Computed values

Task: estimate the vdW-DF3-opt1 result for a neutral C interstitial in SrHgSn (Cmc21) (24-atom cell, from the pure elements) (remark: doubtful: it includes the strain energy of another functional's geometry).
Answer: formation energy 3.62 eV

Q: What does GGA-PBEsol give for cubic MoV (Pm-3m, #221)?
A: The DOS near E_F (about ±0.4 eV) is 0.843 states/eV per atom.

Task: estimate the r2SCAN+D3(BJ) result for a neutral Ta vacancy in TaNbW2S8 (P-6m2) (48-atom cell, from the pure elements).
Answer: formation energy 5.80 eV

Q: What does DFT-LDA give for B_i^{0} in tetragonal Ru6TaW (P4/mmm, #123) (32-atom host supercell, chemical potentials taken from the elemental phases) (remark: doubtful: it includes the strain energy of another functional's geometry)?
A: The formation energy is -1.56 eV.

Q: What does PET-OMat-S (machine-learned potential) give for tetragonal P3Pd4Sr2 (I-4m2, #119)?
A: The elastic constant C44 is 35.50 GPa, the Hill-averaged Poisson ratio is 0.329, the aggregate compressional wave velocity V_P is 4.633 km/s, the polycrystalline shear wave velocity is 2.341 km/s and the θ_D^el is 291.3 K.

Task: estimate the HSE result for Ge_Ti^{0} in rhombohedral CGeTi2 (R-3m, #166) (periodic cell with 28 atoms).
Answer: DOS near E_F (about ±0.4 eV) 0.344 states/eV per atom

Task: estimate the vdW-DF-cx result for the orthorhombic BaLaNO (100) surface (Pca2_1, #29) (slab thickness = 11.1 Å).
Answer: E_vac − E_VBM 1.57 eV

Q: What does HSE give for Co3Si7 (Im-3m)?
A: The formation energy from the elements is -0.22 eV atom⁻¹.

Q: What does DFT-LDA give for rhombohedral ordered Ta0.75Nb0.25S2 (R-3m, #166)?
A: The DOS near E_F (about ±0.4 eV) is 0.486 states/eV per atom.

Q: What does BEEF-vdW give for the (10-10) surface of Ca6PdBi2 (P-62m) (7.2 Å film)?
A: The WF is 3.13 eV.

Task: estimate the mBEEF result for the hexagonal Pd2Sn3 (0001) surface (P6_3/mmc, #194) (slab thickness = 6.5 Å) (remark: doubtful).
Answer: WF 4.03 eV

Q: What does MVS give for hexagonal HfMgNi (P-62m, #189)?
A: The DOS near E_F (about ±0.4 eV) is 0.727 states/eV per atom.

Task: estimate the MS-PBEl result for the (100) surface of HfIr2In (I4/mmm) (8.6 Å film) (remark: doubtful: it includes the strain energy of another functional's geometry).
Answer: surface energy γ 2.10 J m⁻²

Experimentally, Ca3O6W (P21/c) has a band gap of 3.6 eV (powder, diffuse reflectance).
Task: estimate the DD-r2SCANH result for rhombohedral Ca3O6W (R-3, #148).
Answer: calculated width of the largest electronic gap close to E_F 6.156 eV and calculated occupied-unoccupied gap 6.156 eV

Task: estimate the r2SCAN+rVV10 result for the tetragonal C2Mg (100) surface (P4_2/mnm, #136) (slab thickness = 7.8 Å).
Answer: surface energy γ 1.29 J m⁻²

Task: estimate the r²SCAN result for Pb_In in cubic Br6Fr2InSc (Fm-3m, #225) (sublattice concentration 1/4).
Answer: cell length a 11.57 Å, average nearest-neighbor distance at the 6-coordinate dopant site 3.080 Å and relative change in mean atomic volume -0.396 %

Task: estimate the HSE result for a (10-10) thin film of As2MnSc6 (film thickness ~12 Å, plane indexed on the ordered lattice, Ti replacing the outermost Sc atoms).
Answer: net spin moment 0.01 Bohr magnetons per atom

Task: estimate the optB88-vdW result for orthorhombic Pb3Se4Sn (Cmmm, #65).
Answer: calculated occupied-unoccupied gap 0.018 eV

Task: estimate the SOGGA result for trigonal Al3In3PSb5 (P3m1, #156).
Answer: calculated occupied-unoccupied gap 0.000 eV

Task: estimate the GGA-PBEsol result for a neutral Mg vacancy (4-fold site) in CaMg2AsSb (P3m1) (45-atom cell).
Answer: calculated width of the largest electronic gap close to E_F 0.848 eV and calculated occupied-unoccupied gap 0.000 eV

Q: What does GGA-PBEsol give for Ag substituting for Au (site 6 of 7) in Pd2Au7CuSn6 (Pm) (1 in 14)?
A: The substitutional energy is 0.04 eV.

Task: estimate the HSE result for a (10-10) thin film of GeNi2Y (film thickness ~10 Å, plane indexed on the ordered lattice, Co replacing the outermost Ni atoms).
Answer: calculated band gap 0.00 eV

Task: estimate the HSE result for orthorhombic IrPZr (Pnma, #62).
Answer: DOS near E_F (about ±0.4 eV) 0.149 states/eV per atom

Q: What does GGA-PBEsol give for orthorhombic AgBaLuS3 (Cmcm, #63)?
A: The density is 6.251 g/cc, the average distance from each atom to its closest neighbor is 2.612 Å, the cell length a is 4.031 Å, the unit-cell parameter b is 13.51 Å, the unit-cell edge length c is 10.07 Å and the mean interatomic distance between silver and its 4 nearest neighbouring atoms is 2.477 Å.